Calculated properties

[MACE-MPA-0 (machine-learned potential)] holmium digallide (space group #227): atomic volume = 19.5 Å³ per atom [measured: HoGa2 (P6/mmm): volume 20.51 Å³/atom (diffraction)]
[DFT-PBEsol] Pt2Ni3TiAl6 (space group Amm2), +2.25% uniaxial strain along [100]: atomic volume = 13.4 Å³ per atom